{"compound": "trigonal MoOsNaO6", "space_group": "#143", "method": "r2SCAN+U, by a search for non-collinear orders", "total magnetization from a noncollinear calculation [μB per formula unit]": 0.00}
{"compound": "Li3LuSb2", "space_group": "P-3m1", "method": "DFT (r2SCAN)", "bulk modulus K [GPa]": 48}
{"compound": "anti-Ruddlesden–Popper Ca4As2O", "system": "treated as non-magnetic", "method": "DFT (r2SCAN)", "shear modulus μ [GPa]": 46, "modulus of elasticity [GPa]": 111}
{"compound": "NiP", "space_group": "P63/mmc", "method": "DFT-PBE", "net magnetic moment μ [Bohr magnetons per atom]": 0.00}
{"compound": "Cr3O7", "space_group": "Immm", "method": "r2SCAN+U", "remark": "the magnetic order is undecided", "maximum magnetic moment on an individual atom [μ_B]": 1.76, "volume magnetization μ0M [T]": 0.43, "abs((N_↑ − N_↓)/(N_↑ + N_↓)) at EF [%]": 100, "energy by which FM order is favored over the best competing order [meV per magnetic atom]": 0.0}
{"compound": "cubic iron ditelluride", "space_group": "#205", "measured": "FeTe2 (Pnnm): volume = 21.44 Å³/atom (diffraction)", "method": "DFT (r2SCAN)", "average volume per atom [Å3/atom]": 24.7}
{"compound": "hexagonal B8Se6S9", "space_group": "#176", "method": "r2SCAN+rVV10, harmonic", "lowest Γ-point optical phonon frequency (r2SCAN, negative if imaginary) [1/cm]": 14, "max. phonon frequency at q = 0 (r2SCAN, without NAC) [1/cm]": 972, "DFT (r2SCAN) frequency of the lowest-lying period-doubling lattice mode (imaginary taken as negative) [1/cm]": 7, "r2SCAN imaginary soft-mode frequency (most negative value, 0 if none) [1/cm]": 0, "r²SCAN maximum phonon frequency ω_max [1/cm]": 975, "centre of gravity of the r²SCAN vibrational density of states [1/cm]": 372}
{"compound": "orthorhombic magnesium ditelluride", "space_group": "#58", "measured": "MgTe2 (Pa-3): volume = 28.89 Å³/atom (diffraction)", "method": "DFT (r2SCAN)", "average volume per atom [Å3/atom]": 30.5}
{"compound": "orthorhombic FeCuTeS", "space_group": "#24", "method": "DFT (r2SCAN)", "theoretical minimum direct band gap [eV]": 0.20}
{"compound": "monoclinic zinc tungstate", "space_group": "#13", "method": "r2SCAN+rVV10", "net magnetic moment μ [Bohr magnetons per atom]": 0.00}
{"compound": "orthorhombic Au3Cs3Sb2", "space_group": "#63", "method": "DFT (r2SCAN)", "average volume per atom [Å3/atom]": 40.5}
{"compound": "cubic sodium hexafluorobismuthate", "space_group": "#225", "measured": "NaBiF6 (R-3): volume = 16.36 Å³/atom (diffraction)", "method": "DFT (r2SCAN)", "average volume per atom [Å3/atom]": 19.4}
{"compound": "tetragonal Ir2La2K3O12", "space_group": "#81", "method": "DFT (r2SCAN)", "average volume per atom [Å3/atom]": 16.1}
{"compound": "monoclinic Zn(OH)2·H2O", "space_group": "#7", "method": "r2SCAN+rVV10", "average volume per atom [Å3/atom]": 7.6}
{"compound": "orthorhombic VFeRb2O5", "space_group": "#19", "method": "DFT (r2SCAN)", "average volume per atom [Å3/atom]": 19.7}
{"compound": "orthorhombic YBO2Se", "space_group": "#36", "measured": "band gap = 3.45 eV (optical)", "method": "hybrid DFT (HSE06)", "theoretical bandgap [eV]": 3.28}
{"compound": "monoclinic V2HfLi2O5", "space_group": "#12", "method": "DFT (r2SCAN)", "average volume per atom [Å3/atom]": 9.6}
{"compound": "cubic AlNaK2H6", "space_group": "#225", "method": "DFT-PBE", "mass density [g/cm3]": 1.66, "decomposition energy ΔEd (compound minus competing phases) [meV per atom]": -41, "cohesive energy of the solid [eV per atom]": 2.23}
{"compound": "monoclinic Fe2ClF5", "space_group": "#5", "method": "r2SCAN+U", "average volume per atom [Å3/atom]": 13.5}
{"compound": "C3H3N3Cl4", "space_group": "P1", "method": "r2SCAN+D4", "net magnetic moment μ [Bohr magnetons per atom]": 0.00}
{"compound": "monoclinic PdAgLiI6", "space_group": "#15", "method": "hybrid DFT (HSE06)", "theoretical minimum direct band gap [eV]": 0.53}
{"compound": "monoclinic MoAlRbI7", "space_group": "#12", "method": "r2SCAN+rVV10", "average volume per atom [Å3/atom]": 39.5}
{"compound": "monoclinic Mn5O6", "space_group": "#5", "method": "r2SCAN+U", "remark": "the magnetic order is undecided", "maximum magnetic moment on an individual atom [μ_B]": 4.16, "volume magnetization μ0M [T]": 1.21, "energy by which FM order is favored over the best competing order [meV per magnetic atom]": -29}
{"compound": "orthorhombic Zn3Tl2Se4", "space_group": "#21", "method": "hybrid DFT (HSE06)", "theoretical minimum direct band gap [eV]": 1.98}
{"compound": "Na3AlH6", "space_group": "P21/c", "measured": "formation enthalpy = -238 kJ/mol", "method": "DFT (r2SCAN)", "ΔEf [eV per atom]": -0.27}
{"compound": "triclinic S6NH3", "space_group": "#1", "method": "rev-vdW-DF2", "mass density [g/cm3]": 1.96, "decomposition energy ΔEd (compound minus competing phases) [meV per atom]": 72}
{"compound": "hexagonal BeFe3Ti3Ge2", "space_group": "#189", "method": "DFT (r2SCAN)", "ΔEf [eV per atom]": -0.42}
{"compound": "triclinic Cr3Li5O8", "space_group": "#1", "method": "r2SCAN+U", "net magnetic moment μ [Bohr magnetons per atom]": 0.44}
{"compound": "tetragonal PtCOCl2", "space_group": "#119", "method": "r2SCAN+D4", "mass density [g/cm3]": 4.14}
{"compound": "KNaCoO3", "space_group": "C2/c", "method": "r2SCAN+U", "ΔEf [eV per atom]": -1.42}
{"compound": "GdPtBi", "space_group": "F-43m", "method": "r2SCAN+rVV10", "bulk modulus K [GPa]": 99}
{"compound": "tetragonal scandium tantalate", "space_group": "#88", "method": "DFT-PBE", "theoretical minimum direct band gap [eV]": 4.09}